DFT results

| Crystal | Space group | observed | Theory | Remark | Average volume per atom [Å^3/atom] |
|---|---|---|---|---|---|
| CsAgF₃ | I4/mcm, no. 140 | volume = 17.94 Å³/atom (diffraction) | DFT-LDA | - | 16.3 |
| Ba₂Au₂Sn | Immm, no. 71 | - | r2SCAN meta-GGA | - | 30.5 |
| Zr₂GaC | R3m, no. 160 | - | DFT (PBEsol) | - | 16.6 |
| IrCo7Ni2 | C2/m | - | MACE-MPA-0 (machine-learned potential) | - | 11.4 |
| Y₃Se₂S₂ | C2/m, no. 12 | - | DFT (PBEsol) | - | 24.4 |
| MnPdNi₃ | Cm, no. 8 | - | PET-OMat-S (machine-learned potential) | - | 12.2 |
| Cu₂HgSiS₄ | I4̄2m, no. 121 | - | r2SCAN meta-GGA | - | 19.2 |
| Cs₂YbCl₄ | I4/mmm, no. 139 | - | HSE06 hybrid DFT | - | 35.7 |
| Mg₃ZnC₄N₈ | C2, no. 5 | - | DFT (PBEsol) | - | 13.6 |
| Pt₂Ti₂SiGe | P4mm, no. 99 | - | r2SCAN meta-GGA | - | 15.6 |
| Zr₂Pd₂Cu₂GaAl | P4̄m2, no. 115 | - | SevenNet-l3i5 (machine-learned potential) | doubtful: it relaxed to a cell whose proportions differ from the given one's by over 8% | 16.1 |
| SrCaZrPbO₆ | R3, no. 146 | - | DFT (PBEsol) | - | 13.9 |
| MgZn₂SSe₂ | Imm2, no. 44 | - | r2SCAN meta-GGA | - | 22.7 |
| BaSr₂Fe₂Si₄O₁₄ | C2, no. 5 | - | MACE-MPA-0 (machine-learned potential) | - | 13.2 |
| CeNiAl₄ | Cmcm, no. 63 | volume = 18.17 Å³/atom (diffraction) | HSE06 hybrid DFT | - | 17.2 |
| SrZn₂InGa | Imm2, no. 44 | - | MACE-MPA-0 (machine-learned potential) | - | 22.8 |
| Au2Zn2In | I4/mmm | - | r2SCAN meta-GGA | - | 18.3 |
| Ba₂ZnBi₂ | Ibam, no. 72 | volume = 36.96 Å³/atom (200 K, diffraction) | HSE06 hybrid DFT | - | 38.0 |
| Pt₂NiSi₄ | R3̄m, no. 166 | - | r2SCAN meta-GGA | - | 14.9 |
| Ti₂Si | I4/mcm, no. 140 | - | PET-OMat-S (machine-learned potential) | - | 15.6 |
| PdAuCu₃ | C2/c, no. 15 | - | EAM (force field) | - | 13.6 |
| indium monoxide | I4/mmm, no. 139 | - | WC | - | 18.1 |
| distrontium silicide | Pnma, no. 62 | volume = 33.35 Å³/atom (diffraction) | DFT (PBEsol) | - | 32.1 |
| Ni₃Cu₅ | Fmmm, no. 69 | - | EAM (force field) | - | 11.5 |